Computed values

Q: What does DFT (PBEsol) give for CuAu-ordered In₀.₅Ga₀.₅P (P4̄m2)?
A: The mean electron effective mass is 0.08 electron masses.
Experiment gives In0.5Ga0.5P (alloy, F-43m) an electron mass of 0.092 m_e (film, optically detected cyclotron resonance).